[MACE-MPA-0+D3(BJ) (machine-learned potential)] PbS2 (P42/nmc) (remark: doubtful: it relaxed to a cell whose proportions differ from the given one's by over 8%): average volume per atom = 24.9 Å^3/atom
[PBEsol] PtNi2Ge4 (R-3m): average volume per atom = 15.1 Å^3/atom
[PBEsol] MnGa4CuSe8 (R3m): average volume per atom = 21.0 Å^3/atom
[r2SCAN] MgSnZnSe3 (P3m1): average volume per atom = 22.2 Å^3/atom
[PBEsol] MgPbSn2Te4 (Cmmm): average volume per atom = 30.3 Å^3/atom
[PBEsol] Pd9ScMg2 (R-3m), at p = 4 GPa: average volume per atom = 16.2 Å^3/atom
[PET-OMat-S (machine-learned potential)] Au3W (Pmmn), -0.75% [010] uniaxial strain: average volume per atom = 17.3 Å^3/atom
[PBEsol] YCuSnS3 (P21/m): average volume per atom = 20.7 Å^3/atom
[rev-vdW-DF2] Mg2Ga2S5 (P-3m1), +2% biaxial strain in the (0001) plane: average volume per atom = 20.8 Å^3/atom
[HSE12] Pd2ZrSb (P63/mmc): average volume per atom = 18.4 Å^3/atom
[r2SCAN] Cs2SCl2Br4 (I4/mmm): average volume per atom = 33.3 Å^3/atom
[PBEsol] HfY2O5 (Cmcm), +2.4% isotropic strain within the (001) plane: average volume per atom = 15.7 Å^3/atom
[MACE-MPA-0 (machine-learned potential)] LiGaO2 (R-3m): average volume per atom = 11.3 Å^3/atom; vs experimental value: LiGaO2 (Pna21): volume 10.75 Å³/atom (diffraction)
[HISS] SnAgRhTi (F-43m): average volume per atom = 16.4 Å^3/atom
[r2SCAN] GaIn3Zn2Mg12 (P-6): average volume per atom = 20.9 Å^3/atom
[PET-OMAD-S (machine-learned potential)] Zr5NbN5 (C2/m): average volume per atom = 12.6 Å^3/atom
[PET-OMat-S (machine-learned potential)] Sc2ZnS (Cmcm): average volume per atom = 18.7 Å^3/atom
[PBEsol] SnInCsF6 (P312): average volume per atom = 22.9 Å^3/atom
[optB86b-vdW] B2 CoFe (Pm-3m): average volume per atom = 11.2 Å^3/atom; vs experimental value: volume 11.66 Å³/atom (diffraction)
[PBEsol] CoRuMoNb (F-43m), +1.2% [111] uniaxial strain: average volume per atom = 14.1 Å^3/atom
[LDA] ordered Mg0.5Zn0.5S (P-4m2): average volume per atom = 20.1 Å^3/atom
[r2SCAN] Mo2TaS4 (C2/m): average volume per atom = 16.7 Å^3/atom
[PET-MAD-S 1.6 (machine-learned potential)] AlAg2F5 (Immm): average volume per atom = 12.9 Å^3/atom
[HISS+SOC] Lu2Ba2O5 (P4/mmm): average volume per atom = 17.1 Å^3/atom
[MS1] Sc6O (P-31m), -3.6% isotropic strain within the (0001) plane: average volume per atom = 20.3 Å^3/atom
[r2SCAN] Cd4ZnS4Se (R3m): average volume per atom = 24.9 Å^3/atom
[PBEsol] Al3Zn2NiY3 (P-62m), +1% [0001] uniaxial strain: average volume per atom = 19.0 Å^3/atom
[r2SCAN] Ni12Pt3Fe (P4/mmm), at p = 4 GPa: average volume per atom = 11.4 Å^3/atom
[OFR2] BiLiCa (P4/nmm): average volume per atom = 25.7 Å^3/atom
[rigid-ion Morse (force field)] Zn2CaO3 (P3m1), at p = 6 GPa: average volume per atom = 13.0 Å^3/atom
[r2SCAN] CuPtK5O2 (P4/mmm): average volume per atom = 28.7 Å^3/atom
[r2SCAN] Al3Ni2Ru4Ti2Si (I4mm), -1% isotropic strain within the (001) plane: average volume per atom = 12.9 Å^3/atom